Simulation summary

According to DFT (PBEsol), SnAuAg₂ [Pmm2, No. 25] has a mean atomic volume of 18.2 Å^3/atom. At the DFT (PBE) level, cubic perovskite cesium calcium tribromide [Pm-3m, No. 221] shows a mean atomic volume of 38.3 Å^3/atom. According to DFT-LDA, HfAg₄Se₂S₂ [P-42₁m, No. 113] has a mean atomic volume of 22.7 Å^3/atom. According to DFT (PBEsol), PdCoFe₂ [P4/mmm, No. 123] has a mean atomic volume of 12.1 Å^3/atom. At the PET-OMat-S (machine-learned potential) level, TiW [R3] shows a mean atomic volume of 16.4 Å^3/atom. At the DFT (PBE) level, Co₄Fe₂W₆B [Fd-3m, No. 227] shows a mean atomic volume of 12.5 Å^3/atom. According to DFT (PBEsol), arsenic anhydride [Fdd2, No. 43] (-1.2% biaxial strain in the (100) plane) has a mean atomic volume of 15.2 Å^3/atom. Experiment gives unstrained As2O5 (P212121) a volume of 12.07 Å³/atom (diffraction). At the DFT-LDA level, MoVN₂ [P-3m1, No. 164] shows a mean atomic volume of 9.0 Å^3/atom. According to DFT (PBE), LiNbO3-type zinc metagermanate [R3c, No. 161] has a mean atomic volume of 10.0 Å^3/atom. At the DFT (PBEsol) level, Ti2WSi2Ge4 [C2] shows a mean atomic volume of 14.7 Å^3/atom. At the SCAN level, ZnCdSn2O6 [R3] shows a mean atomic volume of 12.1 Å^3/atom. According to rev-vdW-DF2, PtZrS₂Se₂ [P-3m1, No. 164] has a mean atomic volume of 22.2 Å^3/atom. According to rev-vdW-DF2, rock-salt hafnium(III) nitride has a mean atomic volume of 11.5 Å^3/atom. Experimentally, it has a volume of 11.53 Å³/atom (diffraction). At the PET-OMAD-S (machine-learned potential) level, NaNb4O5F [P4/mmm] (-2% biaxial strain in the (001) plane) shows a mean atomic volume of 12.5 Å^3/atom. At the PBE+D3(BJ) level, Hf₂ZrS₄Se₂ [P3m1, No. 156] (+0.5% biaxial strain in the (0001) plane) shows a mean atomic volume of 22.7 Å^3/atom. According to PET-OMat-S+D3(BJ) (machine-learned potential), TiSrLiH₆ [F-43m, No. 216] has a mean atomic volume of 12.0 Å^3/atom. According to PET-OMat-S (machine-learned potential), Ge₄Si [C2/m, No. 12] (+0.8% biaxial strain in the (100) plane) has a mean atomic volume of 23.4 Å^3/atom. According to DFT-LDA, ZnGe2SnO5 [P3m1] (remark: doubtful: it relaxed to a cell whose proportions differ from the given one's by over 8%) has a mean atomic volume of 13.4 Å^3/atom. At the PET-OMat-S+D3(BJ) (machine-learned potential) level, Ti₃SrBa₂O₉ [P4mm, No. 99] (+0.8% biaxial strain in the (001) plane) shows a mean atomic volume of 12.8 Å^3/atom. At the SevenNet-l3i5 (machine-learned potential) level, Ga₄PAs₃ [Amm2, No. 38] shows a mean atomic volume of 22.9 Å^3/atom. According to PET-OMat-S (machine-learned potential), Mg5S4Se [R3m] has a mean atomic volume of 23.8 Å^3/atom. According to DFT (PBEsol), NbTaAsP [Imm2, No. 44] (at 7.5 GPa) has a mean atomic volume of 15.7 Å^3/atom. At the SevenNet-l3i5 (machine-learned potential) level, Cd₄CF₄ [I4/mmm, No. 139] shows a mean atomic volume of 14.3 Å^3/atom. At the CHGNet 0.3.0 (machine-learned potential) level, Co6Cu [R-3m] (-2% biaxial strain in the (0001) plane) shows a mean atomic volume of 10.7 Å^3/atom. According to PBE+U, CrAgNa₂O₃ [P-1, No. 2] has a mean atomic volume of 13.4 Å^3/atom. According to DFT (PBE), Zn₃Mg₂O₅ [R3m, No. 160] (-2% uniaxial strain along [0001]) has a mean atomic volume of 12.2 Å^3/atom. At the rev-vdW-DF2 level, Ni₆ScAsP₃ [P-6m2, No. 187] (+2.4% uniaxial strain along [0001]) shows a mean atomic volume of 12.5 Å^3/atom. According to DFT (PBEsol), SnGa₄O₈ [C2/m, No. 12] has a mean atomic volume of 11.6 Å^3/atom. According to WC, PbSn [Pmma] has a mean atomic volume of 38.6 Å^3/atom. At the DFT (PBE) level, Ge₂N₂O [Imm2, No. 44] shows a mean atomic volume of 14.3 Å^3/atom. Experimentally, Ge2N2O (Cmc21) has a volume of 13.68 Å³/atom (diffraction). At the GFN1-xTB (tight binding) level, MoNbTi₂S₈ [C2/m, No. 12] (+0.5% biaxial strain in the (100) plane) shows a mean atomic volume of 17.6 Å^3/atom. According to GFN1-xTB (tight binding), AlB₇N₈ [Imm2, No. 44] (remark: doubtful: it relaxed to a cell whose proportions differ from the given one's by over 8%) has a mean atomic volume of 10.8 Å^3/atom.